At the DD-r²SCANH level, In2Ti2O7 [C2/m] shows a calculated E_gap of 5.71 eV.
According to r²SCAN, Y6CoBiSb [P-6, No. 174] has a calculated E_gap of 0.00 eV.
At the HSE level, BaCo2Ge [P63/mmc, No. 194] (external pressure of 1.5 GPa) shows a calculated E_gap of 0.00 eV.
At the WC level, Ca2PtAu [Amm2, No. 38] shows a calculated E_gap of 0.00 eV.
At the LDA level, pyrite-type PbO2 (+1.5% uniaxial deformation along [001]) shows a calculated E_gap of 0.00 eV. Experiment gives unstrained PbO2 (β, P42/mnm) an optical gap of 1.7 eV.
According to HSE, Ag2GeS3 [Cmc21, No. 36] has a calculated E_gap of 1.78 eV. In the lab, it shows an optical gap of 2.04 eV (extrapolated as for an indirect gap, at an unstated temperature, by diffuse reflectance, on a polycrystalline sample).
According to HSE06@PBE, AgAsF4 [Pmn21, No. 31] (keeping the AgSbF4 lattice) has a calculated E_gap of 3.89 eV.
According to TPSSh, Mg2Zn3SeSTe3 [C2221, No. 20] has a calculated E_gap of 2.40 eV.